DFT results

formula, space group, system, method, remark, result, measured
PtSe2 (platinum diselenide), -, two-dimensional crystal, DFT-PBEsol, -, IP 5.73 eV, -
hexagonal indium nitride, -, -, GFN1-xTB (tight binding), -, GH 28.58 GPa; VRH-averaged elastic modulus E 76.27 GPa; elastic constant C11 118.8 GPa; elastic constant C12 56.96 GPa; elastic constant C13 52.33 GPa; elastic constant C33 130.9 GPa, "C12 104 GPa (wurtzite, 300 K); InN (P63mc): C11 225 GPa (film, grazing-incidence inelastic x-ray scattering), C13 108 GPa (film, grazing-incidence inelastic x-ray scattering), C33 265 GPa (film, grazing-incidence inelastic x-ray scattering)"
IrPt2NiSi4, Pm, +1.5% biaxial strain in the (100) plane, MACE-MPA-0 (machine-learned potential), -, volume 14.6 Å^3/atom, -
La3LuO6, Pm, -, DFT-r2SCAN, doubtful: it includes the strain energy of another functional's geometry, formation energy from the elements -3.78 eV/atom, -
Ta3Nb5N8, P3m1, "+3% biaxial strain in the (0001) plane, other dimensions held", PET-OMat-S (machine-learned potential), -, energy relative to the unstrained structure 44.80 meV per atom; average in-plane stress (σxx + σyy)/2 (tensile > 0) 20.05 GPa, -
LaScO3 (lanthanum scandate), P-3m1, on the lattice of LaYO3, DFT-PBE, -, lowest zone-center optical phonon frequency (negative if imaginary) -48.94 cm⁻¹; ⟨ε∞⟩ 4.966, -
HfVO4, P4/mmm, -, DFT-HSE06, -, maximum site-projected spin moment 1.074 μB, -
Mg5S3Se2, R3m, -, DFT (LDA), -, hole conductivity effective mass (directional harmonic mean) 0.729 m_e, -
Al3AsSb2, Imm2, +0.8% biaxial strain in the (001) plane, DFT (LDA), -, maximum first-shell Sb–neighbour separation r_max 2.661 Å; εzz (z normal to the (001) plane) -0.832 %, -
CdZnW2O8, P2, +0.8% biaxial strain in the (100) plane, DFT-PBEsol, doubtful, hole conductivity effective mass (directional harmonic mean) 1.065 m_e, -
cotunnite-type barium iodide, -, -, DFT (LDA), -, theoretical minimum vertical band gap 3.125 eV, -
TiHf, Pmm2, +1% uniaxial strain along [100], DFT-PBEsol, -, maximum first-shell Hf–neighbour separation r_max 3.203 Å; mean lateral strain ε_lat -0.209 %, -